Relaxed structures from a DFT study of Bi on Li's site in LiTaO3 (R3c)

They can include metastable forms and reference structures, such as a clean host or a free molecule. Learned potentials proposed many of the starting structures, and made any amorphous part.

A periodic cell (BiLi15O48Ta16, charge +4), relaxed in r2SCAN with forces of up to 0.20 eV/Å left:
80
Lattice="5.1374 -8.8982 0 -5.1374 -8.8982 0 -5.1374 -2.9661 -9.201" pbc="T T T"
Li -7.629 -16.27 -9.154
Li -2.64 -16.272 -9.156
Li -5.132 -11.948 -9.162
Bi -0.002 -11.863 -9.147
Ta -7.511 -10.294 -8.477
Ta -2.742 -10.254 -8.474
Ta -5.159 -6.148 -8.479
Ta -5.136 -14.83 -8.437
O -4.203 -19.543 -7.615
O -1.525 -11.667 -7.61
O -4.546 -4.38 -7.619
O -4.11 -16.152 -7.51
O -6.793 -15.054 -7.51
O -1.641 -15.042 -7.497
O -4.5 -13.276 -7.517
O -6.699 -11.698 -7.497
O -4.269 -10.544 -7.476
O -6.997 -8.825 -7.477
O -1.923 -8.849 -7.502
O -4.136 -7.32 -7.477
Li -5.126 -17.784 -6.94
Li -7.705 -13.355 -6.95
Li -2.577 -13.347 -6.939
Li -5.134 -8.894 -6.679
Ta -2.583 -16.311 -6.139
Ta -5.132 -11.882 -6.141
Ta 0.002 -11.865 -6.052
Ta -2.556 -7.403 -6.138
O -3.583 -17.66 -5.227
O -3.236 -14.78 -5.195
O -6.125 -13.209 -5.191
O -0.99 -13.217 -5.224
O -3.463 -12.07 -5.224
O -5.76 -10.342 -5.192
O -0.671 -10.328 -5.224
O -3.57 -8.717 -5.189
O -6.076 -7.629 -5.185
O -0.908 -7.6 -5.189
O -3.223 -5.858 -5.228
O -3.469 -3.147 -5.22
Li -5.135 -14.828 -4.649
Li -7.666 -10.354 -4.612
Li -2.605 -10.362 -4.608
Li -5.132 -5.971 -4.609
Ta -2.593 -13.396 -3.903
Ta -5.137 -8.898 -3.858
Ta -0.03 -8.854 -3.902
Ta -2.513 -4.443 -3.901
O -1.635 -18.014 -2.875
O -1.554 -14.646 -2.908
O -4.229 -13.534 -2.903
O 0.932 -13.508 -2.932
O -1.889 -11.842 -2.937
O -4.125 -10.206 -2.876
O 0.964 -10.236 -2.93
O -1.628 -9.119 -2.904
O -4.504 -7.369 -2.877
O 0.674 -7.366 -2.905
O -1.575 -5.792 -2.902
O -1.939 -2.919 -2.911
Li -2.499 -16.311 -2.304
Li -5.166 -11.809 -2.305
Li -2.596 -7.467 -2.306
Li 0 -11.86 -2.244
Ta 0.091 -14.699 -1.661
Ta -2.498 -10.526 -1.661
Ta 2.412 -10.374 -1.66
Ta 0.002 -5.938 -1.674
O -1.02 -16.144 -0.674
O -3.197 -8.838 -0.673
O -0.914 -1.713 -0.671
O -0.634 -13.288 -0.612
O -3.585 -11.682 -0.586
O 1.556 -11.702 -0.609
O -0.919 -10.601 -0.607
O 1.962 -8.846 -0.59
O -0.97 -7.282 -0.624
O -3.5 -6.162 -0.585
O 1.651 -6.094 -0.616
O -0.678 -4.422 -0.62

A periodic cell (BiLi15O48Ta16, charge +2), relaxed in r2SCAN with forces of up to 0.27 eV/Å left:
80
Lattice="5.1374 -8.8982 0 -5.1374 -8.8982 0 -5.1374 -2.9661 -9.201" pbc="T T T"
Li -7.666 -16.284 -9.16
Li -2.614 -16.297 -9.164
Li -5.127 -11.91 -9.161
Ta -7.558 -10.33 -8.475
Ta -2.694 -10.277 -8.474
Ta -5.168 -6.092 -8.475
Ta -5.14 -14.83 -8.433
O -4.177 -19.541 -7.631
O -1.537 -11.642 -7.627
O -4.558 -4.409 -7.632
O -4.126 -16.166 -7.498
O -1.649 -15.056 -7.477
O -6.801 -15.037 -7.499
O -4.481 -13.284 -7.503
O -6.685 -11.698 -7.478
O -4.265 -10.549 -7.478
O -6.999 -8.827 -7.484
O -1.933 -8.838 -7.484
O -4.144 -7.321 -7.479
Li -5.13 -17.829 -6.946
Li -7.739 -13.335 -6.944
Li -2.543 -13.326 -6.943
Li -5.136 -8.898 -6.757
Ta 0 -11.871 -6.178
Ta -2.575 -16.317 -6.147
Ta -5.135 -11.873 -6.145
Ta -2.567 -7.415 -6.145
O -1.028 -13.182 -5.289
O -0.624 -10.315 -5.293
O -3.482 -3.198 -5.289
O -3.551 -17.677 -5.223
O -3.237 -14.781 -5.207
O -6.125 -13.214 -5.203
O -3.469 -12.034 -5.219
O -5.771 -10.345 -5.164
O -3.567 -8.727 -5.161
O -6.077 -7.625 -5.156
O -0.908 -7.599 -5.203
O -3.253 -5.883 -5.224
Li -0.04 -14.804 -4.612
Li -2.523 -10.361 -4.615
Li 0.001 -5.933 -4.596
Li -2.568 -1.53 -4.618
Ta -2.593 -13.358 -3.918
Ta -5.14 -8.9 -3.852
Ta 0.001 -8.876 -3.919
Ta -2.551 -4.464 -3.919
O -1.53 -14.628 -2.981
O -1.876 -11.829 -2.955
O -1.628 -9.152 -2.981
O -1.972 -2.908 -2.985
O -4.222 -13.528 -2.923
O 0.913 -13.506 -2.949
O 0.967 -10.252 -2.947
O 0.671 -7.372 -2.928
O -1.587 -5.79 -2.921
O -1.608 -18.004 -2.802
O -4.154 -10.187 -2.801
O -4.512 -7.4 -2.806
Li -2.518 -16.273 -2.273
Li 0 -11.861 -2.267
Li -2.56 -7.477 -2.279
Li -0.061 -2.946 -2.274
Ta 0.037 -14.688 -1.634
Ta -2.464 -10.489 -1.636
Ta 2.427 -10.428 -1.633
Ta -0.002 -5.936 -1.637
O -1.159 -15.912 -0.668
O -2.921 -8.837 -0.67
O -1.061 -1.943 -0.657
O -0.659 -13.24 -0.617
O -3.573 -11.67 -0.589
O 1.517 -11.75 -0.618
O -0.865 -10.603 -0.61
O 1.961 -8.865 -0.595
O -0.931 -7.253 -0.598
O -3.521 -6.157 -0.59
O 1.605 -6.083 -0.596
O -0.673 -4.458 -0.608
Bi -5.135 -8.904 -0.273

A periodic cell (BiLi15O48Ta16, charge +3, atomic moments summing to 0.9 μB), relaxed in r2SCAN:
80
Lattice="5.1374 -8.8982 0 -5.1374 -8.8982 0 -5.1374 -2.9661 -9.201" pbc="T T T"
Li -2.624 -16.284 -9.151
Li -5.128 -11.928 -9.156
Li -7.648 -16.276 -9.149
Ta -7.535 -10.31 -8.466
Ta -2.717 -10.267 -8.464
Ta -5.161 -6.121 -8.468
Ta -5.137 -14.83 -8.43
O -4.187 -19.546 -7.625
O -1.527 -11.649 -7.619
O -4.558 -4.392 -7.629
O -4.118 -16.159 -7.5
O -1.645 -15.05 -7.481
O -6.796 -15.045 -7.501
O -4.49 -13.28 -7.507
O -6.69 -11.697 -7.481
O -4.268 -10.548 -7.47
O -6.999 -8.823 -7.473
O -1.928 -8.842 -7.486
O -4.136 -7.32 -7.47
Li -7.727 -13.348 -6.957
Li -5.121 -17.809 -6.95
Li -2.559 -13.328 -6.949
Li -5.134 -8.895 -6.695
Ta -2.577 -16.312 -6.138
Ta -5.134 -11.877 -6.138
Ta 0.001 -11.866 -6.124
Ta -2.559 -7.41 -6.137
O -1.008 -13.196 -5.256
O -0.644 -10.322 -5.257
O -3.477 -3.173 -5.254
O -3.566 -17.667 -5.222
O -3.239 -14.78 -5.197
O -6.123 -13.212 -5.192
O -3.466 -12.051 -5.218
O -5.764 -10.342 -5.173
O -3.568 -8.721 -5.169
O -6.075 -7.627 -5.165
O -0.906 -7.596 -5.19
O -3.236 -5.871 -5.222
Li -5.134 -14.828 -4.633
Li -0.014 -14.84 -4.612
Li -7.683 -10.386 -4.614
Li -2.569 -10.361 -4.61
Ta -2.592 -13.378 -3.912
Ta -0.015 -8.865 -3.911
Ta -2.53 -4.452 -3.912
Ta -5.138 -8.898 -3.844
O -1.541 -14.634 -2.942
O -4.222 -13.53 -2.905
O 0.922 -13.504 -2.94
O -1.881 -11.834 -2.946
O 0.966 -10.244 -2.937
O -1.625 -9.137 -2.94
O 0.673 -7.372 -2.907
O -1.581 -5.787 -2.904
O -1.957 -2.913 -2.946
O -1.621 -18.009 -2.832
O -4.138 -10.196 -2.831
O -4.508 -7.383 -2.835
Li -2.504 -16.288 -2.286
Li 0 -11.86 -2.257
Li -2.575 -7.475 -2.289
Li -0.048 -2.926 -2.289
Ta 0.002 -5.938 -1.655
Ta 0.069 -14.69 -1.644
Ta -2.48 -10.512 -1.643
Ta 2.416 -10.399 -1.643
O -1.103 -16.005 -0.666
O -3.035 -8.836 -0.664
O -0.994 -1.852 -0.66
O -0.648 -13.261 -0.614
O -3.576 -11.675 -0.582
O 1.539 -11.728 -0.611
O -0.889 -10.602 -0.608
O 1.965 -8.857 -0.587
O -0.953 -7.265 -0.606
O -3.511 -6.158 -0.582
O 1.628 -6.089 -0.598
O -0.671 -4.442 -0.604
Bi -5.138 -8.897 -0.116

A periodic cell (BiLi37O114Ta38, charge +4), relaxed in r2SCAN with forces of up to 0.14 eV/Å left:
190
Lattice="7.706 10.3812 4.6005 12.8434 -1.483 -4.6005 -5.1374 11.8642 -4.6005" pbc="T T T"
Bi 7.707 10.384 -9.159
O 8.309 8.971 -7.633
O 6.182 10.57 -7.633
O 8.63 11.611 -7.633
Li 5.124 8.897 -6.888
Li 10.283 8.89 -6.889
Li 7.711 13.362 -6.887
Ta 10.314 5.936 -6.153
Ta 2.552 10.349 -6.153
Ta 10.254 14.864 -6.153
Ta 7.707 10.383 -6.057
O 9.62 7.485 -5.255
O 4.24 10.176 -5.255
O 9.26 13.49 -5.255
O 12.197 3.017 -5.226
O 9.283 4.616 -5.208
O 6.795 5.721 -5.229
O 11.936 5.734 -5.207
O 4.502 7.469 -5.23
O 1.565 9.045 -5.207
O 6.721 9.036 -5.233
O 11.833 9.066 -5.229
O -0.919 10.179 -5.226
O 9.366 10.204 -5.233
O 1.923 11.901 -5.207
O 7.033 11.911 -5.234
O 12.199 11.924 -5.227
O 4.126 13.504 -5.227
O 6.785 14.616 -5.23
O 11.912 14.634 -5.206
O 9.618 16.372 -5.207
O 11.842 17.956 -5.225
Li 10.295 3.013 -4.588
Li 2.567 7.407 -4.559
Li 12.853 7.42 -4.559
Li 0.029 11.826 -4.587
Li 7.699 16.322 -4.558
Li 12.796 16.311 -4.588
Li 7.713 7.397 -4.539
Li 5.118 11.87 -4.539
Li 10.289 11.882 -4.538
Ta 10.085 0.112 -3.917
Ta 12.85 4.446 -3.861
Ta 7.739 4.451 -3.888
Ta -0.007 8.897 -3.861
Ta 5.111 8.897 -3.864
Ta 10.291 8.878 -3.864
Ta 2.553 13.32 -3.889
Ta 7.717 13.374 -3.864
Ta 12.827 13.378 -3.889
Ta -2.378 13.459 -3.917
Ta 15.412 17.579 -3.917
Ta 10.276 17.807 -3.861
O 8.573 -0.16 -2.897
O 5.771 1.537 -2.934
O 10.923 1.516 -2.93
O 3.562 3.128 -2.922
O 8.707 3.112 -2.929
O 13.869 3.111 -2.933
O 11.196 4.225 -2.928
O 6.056 4.254 -2.927
O 3.219 5.996 -2.937
O 8.351 5.978 -2.923
O 13.488 5.974 -2.918
O 0.997 7.581 -2.918
O 6.143 7.589 -2.928
O 11.278 7.564 -2.925
O -1.672 8.684 -2.932
O 3.479 8.701 -2.926
O 8.628 8.69 -2.933
O 13.75 8.691 -2.937
O 0.629 10.441 -2.928
O 5.778 10.432 -2.934
O 10.908 10.426 -2.928
O 16.062 10.422 -2.922
O -1.581 12.032 -2.93
O 3.569 12.028 -2.923
O 8.713 12.029 -2.933
O 13.84 12.02 -2.927
O 6.069 13.136 -2.928
O 11.2 13.144 -2.923
O 16.336 13.131 -2.933
O 0.909 13.153 -2.929
O -1.858 14.905 -2.898
O 3.222 14.877 -2.928
O 8.363 14.886 -2.926
O 13.502 14.886 -2.93
O 16.406 16.407 -2.898
O 1.013 16.483 -2.934
O 6.151 16.464 -2.937
O 11.294 16.484 -2.928
O 3.495 17.601 -2.922
O 8.634 17.595 -2.917
O 13.778 17.603 -2.93
O 10.923 19.356 -2.933
Li 10.282 5.926 -2.292
Li 15.356 5.904 -2.277
Li 0.003 5.998 -2.277
Li 5.143 5.973 -2.269
Li 2.559 10.381 -2.292
Li 7.706 10.383 -2.274
Li 12.807 10.368 -2.27
Li 5.168 14.808 -2.269
Li 10.278 14.84 -2.292
Li 7.76 19.247 -2.277
Li 7.658 1.514 -2.219
Li 15.412 14.78 -2.208
Li 0.05 14.858 -2.219
Ta 0.086 3.115 -1.701
Ta 17.812 7.418 -1.701
Ta 5.222 20.618 -1.701
Ta 10.282 2.935 -1.589
Ta 5.171 3.023 -1.637
Ta 2.56 7.416 -1.571
Ta 7.709 7.417 -1.579
Ta 12.85 7.409 -1.571
Ta -0.031 11.877 -1.589
Ta 5.137 11.864 -1.58
Ta 10.274 11.868 -1.58
Ta 15.347 11.868 -1.638
Ta 2.601 16.258 -1.637
Ta 7.71 16.324 -1.571
Ta 12.869 16.337 -1.59
O 1.938 0.06 -0.692
O 4.148 1.619 -0.651
O 19.532 10.55 -0.692
O 17.077 11.684 -0.651
O 1.896 17.849 -0.651
O 1.65 20.542 -0.692
O 1.632 2.742 -0.604
O 6.776 2.749 -0.636
O 4.48 4.488 -0.618
O 9.613 4.48 -0.631
O 1.554 6.092 -0.628
O 6.688 6.1 -0.63
O 11.834 6.082 -0.637
O 4.208 7.206 -0.625
O 9.354 7.204 -0.619
O 14.499 7.201 -0.629
O 7.067 8.948 -0.62
O 12.208 8.943 -0.625
O 17.361 8.944 -0.604
O 1.917 8.96 -0.638
O 4.13 10.546 -0.619
O 9.27 10.547 -0.62
O 14.426 10.537 -0.618
O 11.925 11.644 -0.63
O 1.641 11.685 -0.63
O 6.783 11.655 -0.62
O 4.507 13.407 -0.63
O 9.636 13.4 -0.619
O 14.784 13.395 -0.636
O 1.56 15.006 -0.636
O 6.704 15.003 -0.624
O 11.867 14.986 -0.63
O 4.214 16.126 -0.618
O 9.369 16.109 -0.637
O 7.066 17.858 -0.629
O 4.126 19.466 -0.604
Li 5.14 8.895 -0.064
Li 10.278 8.904 -0.065
Li 7.701 13.35 -0.065
Li 7.67 4.447 -0.006
Li 2.56 4.513 0.038
Li 15.363 8.861 0.038
Li 12.865 13.319 -0.007
Li 2.584 13.382 -0.008
Li 5.196 17.775 0.037
Ta 5.127 5.927 0.716
Ta 10.254 5.854 0.663
Ta 2.51 10.442 0.663
Ta 7.706 10.384 0.702
Ta 12.855 10.377 0.715
Ta 5.136 14.845 0.716
Ta 10.355 14.854 0.663
O 3.482 5.724 1.685
O 10.956 7.419 1.659
O 5.758 7.475 1.677
O 3.514 9.051 1.66
O 8.706 9.07 1.701
O 13.854 9.055 1.685
O 6.069 10.176 1.702
O 11.2 10.151 1.678
O 8.345 11.906 1.701
O 6.162 13.526 1.677
O 8.649 14.681 1.66
O 5.784 16.372 1.685
Li 7.674 7.422 2.245
Li 10.287 11.836 2.244
Li 5.157 11.892 2.245

A periodic cell (BiLi37O114Ta38, charge +2), relaxed in r2SCAN:
190
Lattice="7.706 10.3812 4.6005 12.8434 -1.483 -4.6005 -5.1374 11.8642 -4.6005" pbc="T T T"
O 8.291 8.942 -7.623
O 6.168 10.595 -7.625
O 8.66 11.607 -7.625
Li 5.14 8.91 -6.904
Li 10.261 8.893 -6.904
Li 7.715 13.337 -6.904
Ta 10.303 5.936 -6.16
Ta 2.558 10.353 -6.16
Ta 7.706 10.381 -6.159
Ta 10.257 14.852 -6.16
O 6.702 9.057 -5.262
O -0.844 10.133 -5.251
O 9.356 10.174 -5.263
O 7.062 11.914 -5.263
O 12.198 3.099 -5.25
O 9.286 4.615 -5.208
O 6.79 5.73 -5.223
O 11.936 5.76 -5.206
O 4.492 7.454 -5.213
O 9.618 7.474 -5.245
O 1.59 9.028 -5.205
O 11.849 9.062 -5.211
O 4.233 10.179 -5.246
O 1.923 11.896 -5.209
O 12.193 11.913 -5.223
O 4.137 13.5 -5.222
O 9.268 13.49 -5.245
O 6.778 14.628 -5.213
O 11.91 14.632 -5.209
O 9.593 16.355 -5.206
O 11.767 17.912 -5.25
Li 10.284 2.999 -4.573
Li 2.573 7.394 -4.556
Li 7.703 7.417 -4.56
Li 12.858 7.428 -4.555
Li 0.026 11.838 -4.572
Li 5.141 11.864 -4.559
Li 10.274 11.859 -4.56
Li 7.686 16.318 -4.556
Li 12.809 16.302 -4.573
Ta 10.148 0.094 -3.884
Ta 7.727 4.458 -3.885
Ta 12.848 4.463 -3.86
Ta 0.009 8.886 -3.86
Ta 5.125 8.902 -3.877
Ta 10.276 8.885 -3.877
Ta 2.566 13.323 -3.884
Ta -2.423 13.409 -3.884
Ta 7.715 13.355 -3.877
Ta 12.824 13.36 -3.884
Ta 15.393 17.639 -3.884
Ta 10.26 17.793 -3.86
O 8.572 -0.177 -2.905
O 5.777 1.54 -2.934
O 10.912 1.545 -2.911
O 3.564 3.121 -2.914
O 8.706 3.13 -2.92
O 13.853 3.119 -2.932
O 11.2 4.243 -2.914
O 6.058 4.263 -2.933
O 3.217 5.984 -2.934
O 8.356 5.987 -2.92
O 13.496 5.993 -2.921
O 1.01 7.561 -2.92
O 6.151 7.593 -2.93
O 11.271 7.571 -2.927
O -1.657 8.689 -2.932
O 3.489 8.699 -2.928
O 8.623 8.698 -2.928
O 13.758 8.693 -2.934
O 0.643 10.424 -2.914
O 5.789 10.428 -2.928
O 10.898 10.429 -2.931
O 16.064 10.425 -2.914
O -1.549 12.023 -2.909
O 3.575 12.015 -2.919
O 8.704 12.018 -2.928
O 13.828 12.013 -2.933
O 0.927 13.141 -2.92
O 6.068 13.122 -2.931
O 11.187 13.142 -2.919
O 16.327 13.132 -2.933
O -1.871 14.912 -2.905
O 3.231 14.867 -2.934
O 8.357 14.874 -2.928
O 13.485 14.872 -2.921
O 16.417 16.409 -2.904
O 1.013 16.472 -2.933
O 6.141 16.467 -2.934
O 11.273 16.476 -2.914
O 3.489 17.598 -2.914
O 8.611 17.59 -2.921
O 13.755 17.575 -2.91
O 10.921 19.336 -2.933
Li 10.278 5.935 -2.274
Li 15.364 5.903 -2.268
Li -0.001 5.986 -2.268
Li 5.14 5.961 -2.275
Li 2.569 10.375 -2.274
Li 7.705 10.38 -2.271
Li 12.815 10.368 -2.275
Li 5.161 14.811 -2.275
Li 10.268 14.831 -2.274
Li 7.754 19.251 -2.268
Li 7.68 1.503 -2.24
Li 0.031 14.841 -2.24
Li 15.405 14.795 -2.24
Ta 0.031 3.111 -1.653
Ta 17.839 7.368 -1.653
Ta 5.249 20.662 -1.653
Ta 5.177 3.007 -1.611
Ta 10.275 2.957 -1.573
Ta 2.567 7.418 -1.572
Ta 7.711 7.415 -1.577
Ta 12.84 7.411 -1.572
Ta -0.007 11.867 -1.572
Ta 5.136 11.859 -1.577
Ta 10.271 11.867 -1.577
Ta 15.357 11.877 -1.611
Ta 2.585 16.258 -1.611
Ta 7.71 16.312 -1.572
Ta 12.85 16.317 -1.573
O 2.213 0.06 -0.67
O 19.393 10.782 -0.668
O 1.514 20.3 -0.668
O 4.204 1.684 -0.59
O 1.608 2.731 -0.605
O 6.804 2.759 -0.639
O 4.48 4.506 -0.636
O 9.607 4.5 -0.623
O 1.571 6.102 -0.612
O 6.7 6.094 -0.631
O 11.827 6.087 -0.638
O 4.219 7.199 -0.641
O 9.355 7.222 -0.613
O 14.48 7.207 -0.614
O 7.067 8.945 -0.597
O 17.381 8.926 -0.606
O 1.927 8.96 -0.639
O 12.206 8.953 -0.641
O 4.147 10.534 -0.611
O 9.271 10.546 -0.596
O 14.408 10.525 -0.635
O 1.663 11.676 -0.623
O 6.782 11.653 -0.597
O 11.922 11.653 -0.632
O 16.991 11.696 -0.591
O 4.497 13.396 -0.632
O 9.618 13.388 -0.613
O 14.759 13.411 -0.638
O 1.556 14.974 -0.638
O 6.694 14.992 -0.64
O 11.849 14.967 -0.622
O 4.231 16.113 -0.636
O 9.365 16.097 -0.639
O 1.925 17.764 -0.591
O 7.068 17.834 -0.614
O 4.13 19.487 -0.605
Li 7.686 4.448 0.02
Li 2.557 4.474 0.038
Li 5.131 8.868 -0.019
Li 10.303 8.906 -0.019
Li 15.395 8.875 0.038
Li 12.853 13.329 0.02
Li 2.579 13.363 0.02
Li 7.684 13.366 -0.018
Li 5.165 17.791 0.038
Ta 5.121 5.913 0.707
Ta 10.254 5.885 0.695
Ta 2.538 10.421 0.694
Ta 7.706 10.38 0.718
Ta 12.867 10.377 0.707
Ta 10.324 14.836 0.694
Ta 5.129 14.852 0.707
O 5.744 7.473 1.628
O 11.206 10.136 1.628
O 6.167 13.534 1.628
O 3.479 5.724 1.681
O 10.964 7.435 1.653
O 3.525 9.033 1.655
O 13.853 9.05 1.681
O 8.629 14.676 1.654
O 5.785 16.37 1.681
O 8.699 9.09 1.762
O 6.091 10.167 1.762
O 8.328 11.887 1.761
Li 7.652 7.41 2.307
Li 10.303 11.819 2.306
Li 5.162 11.911 2.309
Bi 7.708 10.379 4.352

A periodic cell (BiLi37O114Ta38, charge +3, atomic moments summing to 0.9 μB), relaxed in r2SCAN:
190
Lattice="7.706 10.3812 4.6005 12.8434 -1.483 -4.6005 -5.1374 11.8642 -4.6005" pbc="T T T"
O 8.294 8.957 -7.635
O 6.18 10.591 -7.635
O 8.652 11.604 -7.635
Li 5.138 8.911 -6.895
Li 10.268 8.894 -6.896
Li 7.718 13.345 -6.895
Ta 10.31 5.937 -6.155
Ta 2.556 10.354 -6.154
Ta 10.259 14.86 -6.154
Ta 7.709 10.384 -6.121
O 6.71 9.052 -5.254
O 9.362 10.186 -5.254
O 7.054 11.915 -5.254
O 12.198 3.061 -5.238
O 9.287 4.617 -5.203
O 6.794 5.727 -5.222
O 11.939 5.749 -5.204
O 4.498 7.462 -5.219
O 9.62 7.479 -5.248
O 1.58 9.037 -5.204
O 11.844 9.064 -5.219
O -0.878 10.157 -5.239
O 4.237 10.18 -5.248
O 1.923 11.899 -5.202
O 12.197 11.919 -5.221
O 4.134 13.504 -5.221
O 9.268 13.492 -5.248
O 6.784 14.625 -5.22
O 11.913 14.636 -5.202
O 9.607 16.365 -5.205
O 11.806 17.933 -5.238
Li 10.292 3.01 -4.578
Li 2.572 7.402 -4.554
Li 12.858 7.426 -4.554
Li 0.031 11.832 -4.577
Li 7.694 16.322 -4.554
Li 12.802 16.308 -4.577
Li 7.708 7.413 -4.546
Li 5.136 11.868 -4.546
Li 10.281 11.869 -4.546
Ta 10.117 0.103 -3.896
Ta 7.736 4.457 -3.881
Ta 12.85 4.454 -3.859
Ta 0.002 8.895 -3.859
Ta 5.123 8.903 -3.871
Ta 10.283 8.886 -3.871
Ta 2.562 13.323 -3.882
Ta -2.399 13.438 -3.896
Ta 7.718 13.362 -3.871
Ta 12.827 13.371 -3.882
Ta 15.406 17.611 -3.896
Ta 10.273 17.802 -3.859
O 8.574 -0.165 -2.893
O 5.774 1.538 -2.932
O 10.915 1.536 -2.917
O 3.563 3.122 -2.915
O 8.707 3.124 -2.92
O 13.864 3.116 -2.931
O 11.199 4.238 -2.919
O 6.059 4.259 -2.926
O 3.219 5.992 -2.938
O 8.355 5.984 -2.917
O 13.495 5.984 -2.919
O 1.004 7.572 -2.919
O 6.151 7.594 -2.929
O 11.276 7.57 -2.926
O -1.663 8.688 -2.93
O 3.488 8.702 -2.926
O 8.627 8.696 -2.927
O 13.756 8.693 -2.937
O 0.64 10.434 -2.919
O 5.787 10.433 -2.928
O 10.902 10.43 -2.928
O 16.069 10.424 -2.915
O -1.557 12.031 -2.918
O 3.575 12.023 -2.918
O 8.711 12.023 -2.928
O 13.838 12.019 -2.927
O 6.071 13.127 -2.929
O 11.195 13.144 -2.917
O 16.336 13.131 -2.932
O 0.922 13.15 -2.918
O -1.86 14.909 -2.894
O 3.228 14.875 -2.926
O 8.362 14.88 -2.926
O 13.496 14.879 -2.92
O 16.412 16.409 -2.895
O 1.015 16.482 -2.932
O 6.149 16.467 -2.938
O 11.285 16.481 -2.919
O 3.493 17.604 -2.914
O 8.625 17.596 -2.918
O 13.768 17.586 -2.917
O 10.925 19.348 -2.931
Li 10.284 5.935 -2.283
Li 15.358 5.904 -2.273
Li 0.003 5.998 -2.273
Li 5.143 5.973 -2.27
Li 2.568 10.378 -2.284
Li 7.708 10.383 -2.273
Li 12.81 10.368 -2.271
Li 5.171 14.81 -2.271
Li 10.273 14.838 -2.284
Li 7.762 19.248 -2.273
Li 7.667 1.512 -2.222
Li 15.412 14.786 -2.216
Li 0.046 14.854 -2.221
Ta 0.07 3.12 -1.677
Ta 17.818 7.401 -1.677
Ta 5.237 20.631 -1.677
Ta 10.282 2.946 -1.577
Ta 5.174 3.015 -1.621
Ta 2.565 7.42 -1.573
Ta 7.711 7.42 -1.573
Ta 12.847 7.411 -1.573
Ta -0.019 11.873 -1.577
Ta 5.14 11.863 -1.573
Ta 10.274 11.868 -1.573
Ta 15.357 11.873 -1.622
Ta 2.594 16.263 -1.621
Ta 7.714 16.32 -1.573
Ta 12.862 16.331 -1.578
O 2.102 0.06 -0.68
O 19.453 10.691 -0.679
O 1.571 20.402 -0.681
O 4.177 1.65 -0.619
O 1.625 2.742 -0.601
O 6.791 2.753 -0.635
O 4.48 4.495 -0.625
O 9.609 4.491 -0.625
O 1.564 6.1 -0.62
O 6.695 6.099 -0.63
O 11.831 6.085 -0.639
O 4.215 7.202 -0.635
O 9.356 7.216 -0.613
O 14.491 7.206 -0.621
O 7.067 8.948 -0.603
O 12.211 8.95 -0.634
O 17.368 8.937 -0.601
O 1.924 8.963 -0.64
O 4.141 10.54 -0.613
O 9.272 10.547 -0.603
O 14.423 10.533 -0.624
O 11.927 11.649 -0.63
O 1.655 11.684 -0.625
O 6.786 11.657 -0.603
O 17.039 11.692 -0.619
O 4.505 13.405 -0.631
O 9.627 13.395 -0.613
O 14.777 13.405 -0.635
O 1.557 14.994 -0.635
O 6.7 15 -0.634
O 11.861 14.976 -0.625
O 4.222 16.124 -0.624
O 9.37 16.103 -0.639
O 1.91 17.81 -0.619
O 7.069 17.847 -0.621
O 4.131 19.475 -0.601
Li 10.299 8.909 -0.05
Li 7.69 13.364 -0.05
Li 7.675 4.448 0.006
Li 2.561 4.504 0.043
Li 5.136 8.877 -0.05
Li 15.373 8.866 0.043
Li 12.865 13.322 0.004
Li 2.584 13.379 0.004
Li 5.19 17.781 0.043
Ta 5.125 5.922 0.712
Ta 10.253 5.867 0.679
Ta 2.525 10.438 0.679
Ta 7.708 10.384 0.717
Ta 12.865 10.378 0.712
Ta 10.347 14.845 0.679
Ta 5.135 14.851 0.712
O 5.746 7.478 1.649
O 6.173 13.536 1.65
O 3.481 5.726 1.683
O 10.964 7.424 1.654
O 3.517 9.044 1.655
O 8.702 9.083 1.741
O 13.857 9.053 1.683
O 11.207 10.138 1.65
O 6.085 10.175 1.742
O 8.339 11.895 1.741
O 8.644 14.684 1.655
O 5.788 16.374 1.683
Li 7.656 7.42 2.281
Li 10.3 11.821 2.281
Li 5.167 11.911 2.282
Bi 7.708 10.384 4.475
